First-principles data

Compound, Symmetry, expt., Method, Result
chalcopyrite zinc germanium arsenide, -, formation enthalpy -73.2 kJ/mol, r2SCAN meta-GGA, ΔH_f -0.23 eV atom⁻¹
ThGeS, I4/mmm, -, r2SCAN+rVV10, magnetic moment per atom 0.00 μ_B/atom
BBeC3N3, "R3m, No. 160", -, r2SCAN meta-GGA, density 1.16 g/cm^3; E_hull (compound itself excluded from the hull) 577 meV per atom; E_coh per atom 5.97 eV atom⁻¹
RbK2LuV2O8, P-3m1, -, r2SCAN meta-GGA, ΔH_f -2.81 eV atom⁻¹
potassium hexahydroxostannate (K2Sn(OH)6), "R-3, No. 148", -, r2SCAN+rVV10, magnetic moment per atom 0.00 μ_B/atom
6H-lead(II) iodide, "P3m1, No. 156", PbI2 (P-3m1): band gap 2.5 eV (earlier measurements by other methods), DD-r2SCANH with spin-orbit coupling, computed band gap 2.54 eV
Cl3CuLa3, "Pm-3m, No. 221", -, r2SCAN meta-GGA, density 4.71 g/cm^3; E_hull (compound itself excluded from the hull) 10 meV per atom; E_coh per atom 4.46 eV atom⁻¹; Fermi-level density of states 0.92 per eV per atom
CuGe2LaNi, "I-4m2, No. 119", -, r2SCAN+rVV10, density 7.73 g/cm^3; E_hull (compound itself excluded from the hull) 22 meV per atom; E_coh per atom 4.94 eV atom⁻¹; Fermi-level density of states 0.42 per eV per atom